formula  symmetry  case  theory  remark  calculated Eg^dir [eV]  measured
diarsenic tritelluride  #12  +0.8% uniaxial strain along [100]  HSE06@PBE  -  0.822  unstrained As2Te3 (monoclinic, C2/m): band gap 1.0 eV (0 K)
rhodochrosite (manganous carbonate)  -  -  PBE+U  -  4.496  -
O4SnZr  #119  -  GW (G0W0@PBE)  -  5.141  -
Ta2O5  Pmm2  +0.8% biaxial strain in the (001) plane  LDA  -  2.530  unstrained Ta2O5 (Amm2): band gap 4.0 eV (powder, diffuse reflectance)
AlGaIn2O6  #146  +1% biaxial strain in the (0001) plane  r2SCAN+D4  -  2.946  -
O5SnW  #26  +1% uniaxial strain along [001]  HSE06@PBE  -  3.641  -
In5GaN6  P31m  +2% uniaxial strain along [1-100]  TASK  -  0.804  -
2H-GeSi  -  -  r2SCAN  -  0.781  -
cadmium metasilicate  #8  -  B3LYP  -  1.575  CdSiO3 (P21/c): band gap 5.1 eV (powder, 10 K, synchrotron UV-VUV luminescence excitation edge)
CdMgS2  #160  -  PBEsol  -  1.718  -
PbAl2ZrO6  P4/mmm  -  HSE06  -  3.973  -
ε-FeSi  P213  +2.4% uniaxial strain along [001], other dimensions held  HSE06  doubtful: the step to a band edge, which was taken from another method's bands, may not hold here  1.429  unstrained FeSi (cubic FeSi (B20), P213): smallest direct gap 0.07 eV (single crystal, 7 K, spectroscopic ellipsometry)